Calculated properties

| Compound | Space group | Case | expt. | Functional | Remark | Result |
|---|---|---|---|---|---|---|
| (11$\bar{2}$0)-oriented ordered ZnSe$_{0.5}$Te$_{0.5}$ surface | R3m | 4.1 Å slab | bulk ZnSe0.5Te0.5 (alloy, F-43m): band gap 2.3 eV | HSE06@PBE | - | calculated electronic band gap 3.29 eV |
| GaS | R-3m | sheet, 3 layers | GaS (3-layer polytype, R-3m): band gap 2.55 eV (film, room-temperature photoluminescence) | r2SCAN+D3(BJ) | - | calculated electronic band gap 2.32 eV |
| antimony telluride | - | ultrathin sheet | - | r2SCAN | - | unit cell dimension a 4.294 Å; thickness between the outermost atoms 7.370 Å |
| HfZrTi2S8 | Pm | Ta substituting for Ti (site 1 of 2), 1 in 4 | - | PBE | doubtful: it includes the strain energy of another functional's geometry | substitutional energy 1.00 eV |
| Hf$_2$ZrC$_3$ | P$\bar{3}$m1 | - | - | PBE | - | D(E) averaged from about 0.2 eV below to about 0.2 eV above E$_F$ 0.139 states/eV per atom |
| YInSc4N6 | Cmmm | neutral N vacancy (site 1 of 4), 24-atom cell | - | LDA | - | mean radial displacement of the defect's first coordination shell (positive outward) 0.025 Å; largest displacement of a host atom 0.102 Å |
| PbZnSe2 | R3m | sheet, 2 layers | - | PBE+D3(BJ) | - | calculated E$_g$^dir 1.126 eV |
| Co2Ni3CuAl6 | Pmm2 | - | - | PBE | doubtful: it includes the strain energy of another functional's geometry | formation energy per atom -0.53 eV per atom |
| (11$\bar{2}$0)-oriented ordered InP$_{0.5}$Sb$_{0.5}$ surface | R3m | 6.6 Å slab | - | MACE-MPA-0 (machine-learned potential) | - | surface formation energy 0.40 J/m² |
| hcp Cu | P63/mmc | Zn substituting for Cu, under -1.2% of biaxial strain in the (0001) plane, 2.78% Zn | - | optB88-vdW | - | D(E) averaged from about 0.4 eV below to about 0.4 eV above E$_F$ 0.306 states/eV per atom |
| MnBiSbTe$_4$ | R3m | ultrathin sheet, 2 monolayers | - | SCAN | - | ionization energy 4.48 eV |
| W$_2$MoSi$_3$Ge$_3$ | C2 | - | - | PBEsol | - | formation energy per atom -0.21 eV per atom |
| TiSnS$_2$Se$_2$ | Pm | ultrathin sheet, 4 monolayers | - | LDA | doubtful | vacuum work function 6.18 eV |
| molybdenum diselenide | - | ultrathin sheet, at an in-plane biaxial strain of -1% | - | PBEsol | - | electron affinity (EA) 3.78 eV |
| PtPdNi2Si4 | Pm | - | - | r2SCAN | - | cell volume per atom 13.5 Å³/atom |
| chalcopyrite CuInS2 | I-42d | (110) surface, 7.9 Å film | - | PBEsol | doubtful: it includes the strain energy of another functional's geometry | surface formation energy 0.59 J/m² |
| SrCaMg4 | P63mc | (10-10) surface, 16.5 Å film | - | PBEsol | - | ⟨d$_{NN}$⟩ 3.267 Å; film thickness (nucleus to nucleus) 14.75 Å; minimum nearest-neighbour distance 3.089 Å |
| Ga$_3$PAsSb | P3m1 | - | - | PET-OMAD-S (machine-learned potential) | - | formation energy per atom -0.23 eV per atom |
| (11$\bar{2}$0)-oriented Ga$_3$AsSb$_2$ surface | P3m1 | 6.3 Å slab | - | PBEsol | - | electron affinity (EA) 4.73 eV |
| ordered Sn$_{0.25}$Si$_{0.25}$Ge$_{0.5}$ | P3m1 | - | - | PBE | - | unit cell dimension a 4.156 Å; unit-cell parameter c 6.890 Å; ρ 4.705 g cm⁻³; ⟨d$_{NN}$⟩ 2.499 Å; closest contact distance among atoms other than hydrogen 2.438 Å |
| (11$\bar{2}$0)-oriented Pt$_2$CdSn surface | P$\bar{6}$m2 | 4.1 Å slab | - | r2SCAN | - | vacuum work function 4.58 eV |
| Ti$_2$CN | R$\bar{3}$m | F-for-N substitution, 1 out of 7 | - | PBEsol | - | D(E) averaged from about 0.4 eV below to about 0.4 eV above E$_F$ 0.326 states/eV per atom |
| tungsten trioxide | Im$\bar{3}$ | - | WO3 (P21/c): band gap 2.8 eV (n-type) | PBE | - | calculated maximum gap around the Fermi energy 0.597 eV; calculated energy separation between the highest filled and lowest empty states 0.597 eV |
| Ni3Al4 | C2/m | (001) surface, 4.5 Å film | - | AM05 | - | D(E) averaged from about 0.2 eV below to about 0.2 eV above E$_F$ 0.607 states/eV per atom |
| (110)-oriented TeSe surface | P4/mmm | 17.2 Å slab | bulk Se0.5Te0.5 (alloy, P3121): optical gap 0.75 eV (approximate, nominal composition, optical absorption) | PBEsol | - | calculated electronic band gap 0.00 eV |
| (110)-oriented K$_2$RbCl$_3$ surface | I4/mmm | 12.7 Å slab | - | PBEsol | - | electron affinity (EA) 1.23 eV |
| ordered In$_{0.75}$Ga$_{0.25}$Se | Pm | ultrathin sheet, 2 monolayers | - | PBE+D3(BJ) | - | ⟨d$_{NN}$⟩ 2.587 Å; thickness between the outermost atoms 13.61 Å; mean interlayer distance 8.253 Å |
| (11$\bar{2}$0)-oriented ordered TiPtGe$_{0.5}$Si$_{0.5}$ surface | R3m | 8.3 Å slab | - | PBE | - | electron affinity (EA) 3.96 eV |
| (110)-oriented CoNi$_3$B$_2$ surface | Fmm2 | 7.3 Å slab | - | PBE | - | ⟨d$_{NN}$⟩ 2.031 Å; film thickness (nucleus to nucleus) 6.420 Å; minimum nearest-neighbour distance 1.968 Å |
| HfZr$_2$N$_3$ | P$\bar{3}$m1 | - | - | PET-OMAD-S (machine-learned potential) | - | C44 186.8 GPa; ν (Hill average) 0.262; longitudinal acoustic velocity (polycrystalline average) 6.773 km s⁻¹; polycrystalline transverse sound velocity 3.845 km s⁻¹; θ$_D$ from elastic constants 561.5 K |
| akimotoite (magnesium metasilicate) | - | - | formation enthalpy -1490 kJ/mol (ilmenite, 298 K) | revPBE+D3(BJ) | doubtful: the cell isn't fully relaxed | formation energy per atom -2.73 eV per atom |
| ordered ZnS$_{0.8}$Se$_{0.2}$ | R3m | - | - | PBE | - | formation energy per atom -0.78 eV per atom |